According to PET-OMat-S (machine-learned potential), orthorhombic RuSe2 (Pnnm) (remark: without LO-TO splitting) has a highest phonon wavenumber at q = 0 (without LO–TO splitting) of 276 cm⁻¹.

At the optB88-vdW level, monoclinic Cu3In2AlO6 (C2/m) shows a calculated Eg^dir of 1.105 eV.

According to CHGNet 0.3.0 (machine-learned potential), trigonal YLuO3 (P3m1) (-1.5% biaxial strain in the (0001) plane) has an atomic volume of 13.1 Å³/atom.

At the PET-MAD-S 1.6 (machine-learned potential) level, hexagonal HfSiC2 (P6_3mc) (remark: without LO-TO splitting) shows a highest phonon wavenumber at q = 0 (without LO–TO splitting) of 872 cm⁻¹.

At the PBEsol level, Mg3NiO4 (Pm-3m) (remark: not the ground state; doubtful) shows a magnetic moment per atom of 0.05 μ_B/atom.

At the PBE+U level, monoclinic Ag2FeNiO4 (C2/c) shows a magnetic moment per atom of 0.43 μ_B/atom.

At the PBE+D4 level, Al3P2As (I-4m2) (remark: without LO-TO splitting) shows a highest phonon wavenumber at q = 0 (without LO–TO splitting) of 448 cm⁻¹.

At the PBEsol level, WN (P63mc) shows a mass density of 16.46 g/cc, a mean nearest-neighbour distance of 2.155 Å, a lattice parameter a of 5.667 Å, a c-axis lattice parameter of 5.742 Å and a mean bond length between the W site and its 6 nearest neighbours of 2.178 Å. Measurements on WN (hexagonal, P-6m2) find a density of 15940 kg/m³.

According to rVV10, NbPt3S4Se4 (P2/m) has an electronic density of states near the Fermi level (within about 0.4 eV) of 0.337 states/eV per atom.

According to PBE, antifluorite K2SnCl6 (+1.5% biaxial strain in the (001) plane) has a calculated electronic band gap of 2.44 eV.

At the r²SCAN level, La2YAl3O9 (P4/mmm) (+0.75% biaxial strain in the (001) plane) shows a lattice parameter a of 3.781 Å, a c-axis lattice parameter of 11.20 Å, a mass density of 6.136 g/cc, a mean nearest-neighbour distance of 2.028 Å, a shortest Y nearest-neighbour distance of 2.608 Å and a largest Y–ligand distance in the first coordination shell of 2.674 Å.

According to PBEsol, trigonal Sr2GeMnO6 (P-3m1) (at 6 GPa) (remark: not the ground state) has an effective mass of electrons of 1.76 m₀.

At the PBE level, monoclinic Ge2BiSb3Te8 (Cm) (at 2 GPa) shows a calculated electronic band gap of 0.00 eV.

At the PBE0@PBE level, tetragonal Ga2AlPAs2 (I-4m2) (+0.75% uniaxial strain along [100]) shows a calculated electronic band gap of 2.66 eV.

At the PBEsol level, monoclinic Sn3Ge3N8 (Pm) (+1% biaxial strain in the (001) plane) shows a lattice parameter a of 8.351 Å, a unit-cell parameter b of 3.274 Å, a c-axis lattice parameter of 8.421 Å, a mass density of 5.661 g/cc, a mean nearest-neighbour distance of 1.898 Å and a shortest Sn nearest-neighbour distance of 1.995 Å.

At the SCAN level, full-Heusler Li2NaSb (Fm-3m) (remark: doubtful) shows a lowest ω_opt(Γ) (< 0 if imaginary) of 155.8 cm⁻¹.

According to PBEsol, NaCl-type SrTe (+3% biaxial strain in the (001) plane) has a lowest ω_opt(Γ) (< 0 if imaginary) of 94.70 cm⁻¹ and a direction-averaged optical dielectric constant of 6.052.

At the PBE level, orthorhombic ErCo6Ga6 (Immm) shows a formation energy per atom of -0.33 eV per atom.

According to r²SCAN, orthorhombic NbTa5IrPt (Pmm2) has a mass density of 16.78 g/cc, a mean nearest-neighbour distance of 2.642 Å, a lattice parameter a of 5.166 Å, a unit-cell parameter b of 5.166 Å, a c-axis lattice parameter of 5.137 Å and a mean bond length between the Ta site and its 14 nearest neighbours of 2.996 Å.

According to PBE, monoclinic TaNb2CN2 (C2/m) (at 8 GPa) has an electronic density of states near the Fermi level (within about 0.4 eV) of 0.416 states/eV per atom.

According to rigid-ion Morse (force field), GeSi2O6 (C222) (+1% biaxial strain in the (001) plane) has an atomic volume of 15.0 Å³/atom.

According to r²SCAN, monoclinic Ba2SrTi3O9 (Cm) (remark: doubtful) has a harmonic mean of the directional hole effective masses of 1.218 m₀.

According to PET-OMat-S+D3(BJ) (machine-learned potential), tetragonal ZrO2 (P4_2/nmc) has an arithmetic mean of the Voigt and Reuss shear moduli of 74.81 GPa, an isotropic Young's modulus in the Voigt–Reuss–Hill (VRH) scheme of 197.2 GPa, an elastic stiffness c11 of 364.6 GPa, an elastic stiffness c12 of 212.7 GPa, an elastic stiffness c13 of 60.33 GPa and an elastic stiffness c33 of 285.7 GPa. As measured, ZrO2 (P42/nmc) has a Young's modulus of 200 GPa (tetragonal (Y-TZP), ceramic, yttria-stabilised). As measured, ZrO2 (baddeleyite, P21/c) has a shear modulus of 97 GPa.

At the LDA level, orthorhombic HfZr2TiO8 (C222) (-1% biaxial strain in the (001) plane) shows an E_strained − E_unstrained of 1.635 meV per atom and an average in-plane stress (tensile positive) of -1.877 GPa.

According to r²SCAN, rhombohedral Sc2O3 (R-3c) has a relative energy vs. the Pna21 polymorph of -57.83 meV per atom.

At the r2SCAN+rVV10 level, trigonal Se (P3_221) (-0.5% biaxial strain in the (0001) plane) shows an atomic volume of 26.6 Å³/atom. When unstrained Se (P3221) is measured, the volume is 27.10 Å³/atom (diffraction).

At the PBE0@PBE level, HfZrGe2O8 (I-4m2) (-4.5% biaxial strain in the (001) plane) shows a calculated Eg^dir of 6.941 eV.

According to GW (G₀W₀@PBE), trigonal Al4TeSeS2 (P3m1) (+1.5% biaxial strain in the (0001) plane) has a calculated electronic band gap of 1.62 eV.

According to MACE-MPA-0 (machine-learned potential), tetragonal ZrTiO4 (P4/mmm) has an atomic volume of 10.5 Å³/atom.

According to PBE, L12 TiPt3 (Pm-3m) (+1% biaxial strain in the (110) plane, other dimensions held) (remark: doubtful: the k-mesh, or the interpolation on it, may be too coarse) has an electronic density of states near the Fermi level (within about 0.2 eV) of 0.333 states/eV per atom.

According to PBEsol, Pd2ZnBi (Fm-3m) (on the lattice of Pd2AgBi) has a mean nearest-neighbour distance of 2.841 Å and a mean bond length between the Zn site and its 8 nearest neighbours of 2.841 Å.

According to PBE+D3(BJ), orthorhombic In2GaP2As (Imm2) has a lowest ω_opt(Γ) (< 0 if imaginary) of 64.12 cm⁻¹.